DFT results

When Cd2ZnSe3 [P3m1] is calculated with Stillinger-Weber (force field), the volume is 25.9 Å³/atom.

We ran LDA on Fe3RuPtNi [P3m1] (remark: not the ground state) and found that its volume is 11.8 Å³/atom.

We ran PET-OMat-S (machine-learned potential) on KSnAsCl₂ [No. 187] and found that its volume is 33.7 Å³/atom.

When GeGa2Te4 [I-4m2] is calculated with PBEsol, the volume is 26.5 Å³/atom.

When Ti₄WC₅ [No. 166] is calculated with PBE, the volume is 10.2 Å³/atom.

Measurements on GeSe (Pnma) find a volume of 22.57 Å³/atom (diffraction). We ran LDA on rock-salt GeSe [Fm-3m] and found that its volume is 21.0 Å³/atom.

When Ni₃Pd [No. 225] is calculated with PBE, the volume is 12.2 Å³/atom.

Experiment gives SrTl (Pm-3m) a volume of 32.58 Å³/atom (diffraction). We ran MACE-MPA-0 (machine-learned potential) on SrTl [No. 221] and found that its volume is 34.9 Å³/atom.

Experiment gives K6Si2O7 (P21/c) a volume of 17.05 Å³/atom (diffraction). We ran r2SCAN on K₆Si₂O₇ [No. 14] and found that its volume is 17.0 Å³/atom.

As measured, SrNbO3 (Pnma) has a volume of 13.07 Å³/atom (diffraction). When cubic perovskite SrNbO3 [Pm-3m] is calculated with LDA, the volume is 12.7 Å³/atom.

We ran PET-OMAD-S (machine-learned potential) on ordered BaHf₀.₅Zr₀.₂₅Ti₀.₂₅O₃ [No. 107] (remark: doubtful) and found that its volume is 13.9 Å³/atom.

In experiments on unstrained SrRuO3 (Pnma), the volume is 12.08 Å³/atom (diffraction). We ran PET-OMat-S (machine-learned potential) on SrRuO₃ [No. 74] (+1.5% biaxial strain in the (001) plane) and found that its volume is 12.7 Å³/atom.

When ordered CdS₀.₂₅Se₀.₂₅Te₀.₅ [No. 6] is calculated with rev-vdW-DF2, the volume is 25.6 Å³/atom.

We ran PBE on Nb₅TiC₃B₃ [No. 156] (at 7.5 GPa) and found that its volume is 11.2 Å³/atom.

When Y2TaNbO8 [C2] (+1.5% biaxial strain in the (010) plane) is calculated with PBE, the volume is 12.7 Å³/atom.

We ran PBE on ordered Cd₀.₅Zn₀.₅Se [No. 166] and found that its volume is 21.5 Å³/atom.

We ran PBEsol on PtNi₃Al₄ [No. 65] and found that its volume is 12.4 Å³/atom.

We ran BLYP on Cr₆BSnSi [No. 174] and found that its volume is 13.0 Å³/atom.

We ran revPBE on ordered KAgSe₀.₅Te₀.₅ [No. 99] and found that its volume is 30.4 Å³/atom.

We ran LDA on ScTiO₃ [No. 221] (at 4 GPa) and found that its volume is 10.5 Å³/atom.

When unstrained Cs2SnCl6 (Fm-3m) is measured, the volume is 30.97 Å³/atom (diffraction). We ran MACE-MPA-0 (machine-learned potential) on vacancy-ordered double perovskite Cs₂SnCl₆ (+0.8% uniaxial strain along [001]) and found that its volume is 34.8 Å³/atom.

We ran PET-OMat-S (machine-learned potential) on Ni₄AgCuSn₂ [No. 166] (-1.6% biaxial strain in the (0001) plane) and found that its volume is 13.8 Å³/atom.

When Hf2VN3 [P21/m] is calculated with PET-OMat-S (machine-learned potential), the volume is 10.9 Å³/atom.

When YRh₂Si₂ [No. 139] is calculated with PBEsol, the volume is 16.0 Å³/atom.